Compound, Space group, Functional, Result, measured
α-scandium, -, optB88-vdW, shear modulus of a randomly oriented polycrystal 32.9 GPa; tensile modulus (isotropic) 82.8 GPa; ν_iso 0.257; elastic constant C11 104 GPa; elastic constant C12 38.7 GPa; elastic constant C13 30.4 GPa, "shear modulus 29.1 GPa (α, close-packed hexagonal, 300 K), Young's modulus 75.2 GPa (298 K), Poisson's ratio 0.279 (polycrystal, 295 K), C11 99.3 GPa (295 K, measured values compiled by Hearmon), C12 39.7 GPa (hcp, 300 K), C13 29.4 GPa (single crystal)"
CeRu2Si2, I4/mmm, HSEsol, shear modulus of a randomly oriented polycrystal 91.9 GPa; tensile modulus (isotropic) 226 GPa; ν_iso 0.232; elastic constant C11 293 GPa; elastic constant C12 126 GPa; elastic constant C13 70.5 GPa, "C11 214.5 GPa (tetragonal ThCr2Si2-type, 300 K, elastic constants reported in earlier work), C12 67 GPa (tetragonal ThCr2Si2-type, 300 K, elastic constants reported in earlier work), C13 80.6 GPa (tetragonal ThCr2Si2-type, 300 K, elastic constants reported in earlier work)"
beryllium (Be), P63/mmc, r2SCANh, shear modulus of a randomly oriented polycrystal 166 GPa; tensile modulus (isotropic) 346 GPa; ν_iso 0.0392; elastic constant C11 320 GPa; elastic constant C12 34.9 GPa; elastic constant C13 2.3 GPa, "shear modulus 136 GPa (hcp), Young's modulus 300 GPa (bulk), Poisson's ratio 0.08, C11 292.3 GPa (single crystal, 298 K, adiabatic), C12 26.7 GPa (hcp, single crystal), C13 14 GPa (hcp, single crystal)"
manganese(II) aluminate spinel, Fd-3m, r2SCAN, shear modulus of a randomly oriented polycrystal 83.1 GPa; tensile modulus (isotropic) 219 GPa; elastic constant C12 163 GPa; elastic constant C13 163 GPa; elastic constant C44 107 GPa; elastic constant C66 107 GPa, "shear modulus 88.7 GPa (single crystal, Brillouin scattering), C12 164.8 GPa (single crystal, Brillouin scattering), C44 124.9 GPa (single crystal, Brillouin scattering)"